{"formula": "FeI2", "sg": "P-3m1", "case": "sheet, 4 layers", "xc": "rev-vdW-DF2", "remark": "not the ground state", "WF [eV]": 5.1}
{"formula": "Nb₃Sn", "case": "slab cut parallel to the (111) plane, roughly 7 Å in thickness, outermost Sn sites occupied by Au", "xc": "PBEsol", "WF [eV]": 4.7}
{"formula": "rhombohedral CoMn(10-10)", "sg": "R-3m", "case": "slab thickness = 4.9 Å", "xc": "PBE", "remark": "doubtful", "WF [eV]": 4.0}
{"formula": "tetragonal LaPtGe(1 1 0)", "sg": "I4₁md", "case": "slab thickness = 7.5 Å", "xc": "PBE", "WF [eV]": 3.5}
{"formula": "trigonal HfSTe", "sg": "P3m1", "case": "nanosheet, 1-layer", "xc": "LDA", "WF [eV]": 4.9}
{"formula": "alpha-Sr₂VO₄(0 0 1)", "sg": "I4/mmm", "case": "slab thickness = 6.3 Å", "xc": "AM05", "WF [eV]": 1.1}
{"formula": "fcc Ag(1 1 1)", "case": "slab thickness = 9.6 Å", "xc": "PBE+D3(BJ)", "WF [eV]": 4.5, "experimental value": "work function = 4.6 eV (single crystal, (111) face, UPS secondary electron cutoff)"}
{"formula": "orthorhombic Ti₂SiGe(1 0 0)", "sg": "Pmn2₁", "case": "slab thickness = 9.2 Å", "xc": "rSCAN", "WF [eV]": 4.0}
{"formula": "hexagonal WN(11-20)", "sg": "P-6m2", "case": "slab thickness = 8.6 Å", "xc": "PBE", "WF [eV]": 4.5, "experimental value": "WN (phase not stated): work function = 5 eV (capacitor top electrode material)"}
{"formula": "φ-AgIn2", "sg": "I4/mcm", "case": "(101) surface, 11.2 Å film", "xc": "PBEsol", "WF [eV]": 4.1}
{"formula": "orthorhombic SrZrAg₂Ga₂(1 0 0)", "sg": "Imm2", "case": "slab thickness = 8.6 Å", "xc": "r²SCAN", "WF [eV]": 3.5}
{"formula": "tetragonal NbP(1 1 0)", "sg": "I4₁md", "case": "slab thickness = 5.9 Å", "xc": "PBEsol", "WF [eV]": 3.9}
{"formula": "orthorhombic TiGeSi(1 1 0)", "sg": "F222", "case": "slab thickness = 4.2 Å", "xc": "PBEsol", "WF [eV]": 3.8}
{"formula": "Cu2Sb-type MnAlGe", "sg": "P4/nmm", "case": "(100) surface, 9.6 Å film", "xc": "LDA", "WF [eV]": 4.6}
{"formula": "Fe₃Co₂", "case": "slab cut parallel to the (0001) plane, t_film ≈ 8 Å, surface ∥ parent {111}_cubic, outermost Co → Pd", "xc": "r²SCAN", "WF [eV]": 4.4}
{"formula": "cubic LiPd₂Cu(1 1 0)", "sg": "Fm-3m", "case": "slab thickness = 8.5 Å", "xc": "LDA", "WF [eV]": 4.8}
{"formula": "ReTe2", "sg": "Pa-3", "case": "(001) surface, 13.1 Å film", "xc": "PBEsol", "WF [eV]": 4.7}
{"formula": "graphite (C)", "sg": "P6₃/mmc", "case": "nanosheet, 3 monolayers", "xc": "rev-vdW-DF2", "remark": "doubtful", "WF [eV]": 4.5, "experimental value": "C (graphene, P63/mmc): work function = 4.5 eV (monolayer, UPS)"}
{"formula": "monoclinic MoGeSi(0 1 0)", "sg": "P2₁/m", "case": "slab thickness = 3.4 Å", "xc": "PBEsol", "WF [eV]": 4.6}
{"formula": "ZrTiSi4", "sg": "C2/m", "case": "(001) surface, 7.2 Å film", "xc": "PBEsol", "WF [eV]": 4.3}
{"formula": "BaMgSi", "sg": "P4/nmm", "case": "(100) surface, 9.2 Å film", "xc": "rev-vdW-DF2", "WF [eV]": 2.8}
{"formula": "hexagonal HfZr(11-20)", "sg": "P-6m2", "case": "slab thickness = 6.3 Å", "xc": "PBEsol", "WF [eV]": 3.2}
{"formula": "monoclinic Mo₂CoS₄(0 0 1)", "sg": "C2/m", "case": "slab thickness = 10.8 Å", "xc": "PBE", "WF [eV]": 5.2}
{"formula": "cubic CrSi(0 0 1)", "sg": "P2₁3", "case": "slab thickness = 4.5 Å", "xc": "PBEsol", "remark": "doubtful", "WF [eV]": 4.7, "experimental value": "CrSi (P213): work function = 3.47 eV (298 K)"}
{"formula": "monoclinic TaWS₃Se", "sg": "C2/m", "case": "nanosheet, 2 monolayers", "xc": "PBE+D3(BJ)", "WF [eV]": 5.8}
{"formula": "hcp K", "sg": "P63/mmc", "case": "(0001) surface, 11.7 Å film", "xc": "PBE", "WF [eV]": 2.5, "experimental value": "K (phase not stated): work function = 2.3 eV (polycrystal, preferred literature value)"}
{"formula": "WC-type NbN(11-20)", "case": "slab thickness = 5.9 Å", "xc": "PBE", "WF [eV]": 4.0, "experimental value": "NbN (phase not stated): work function = 3.92 eV"}
{"formula": "monoclinic Pt₃S₂Se₄(0 1 0)", "sg": "C2/m", "case": "slab thickness = 16.7 Å", "xc": "LDA", "WF [eV]": 5.4}
{"formula": "hexagonal Ti₃Ag(0001)", "sg": "P6₃/mmc", "case": "slab thickness = 4.8 Å", "xc": "LDA", "WF [eV]": 4.4}
{"formula": "monoclinic CuGaI₄", "sg": "C2/m", "case": "nanosheet, 3 monolayers", "xc": "MS2", "WF [eV]": 5.1}
{"formula": "orthorhombic W₃Mo(0 1 0)", "sg": "Cmmm", "case": "slab thickness = 4.5 Å", "xc": "PBE", "WF [eV]": 4.5}
{"formula": "FeB-type YNi", "sg": "Pnma", "case": "(010) surface, 8.1 Å film", "xc": "revPBE", "WF [eV]": 3.3}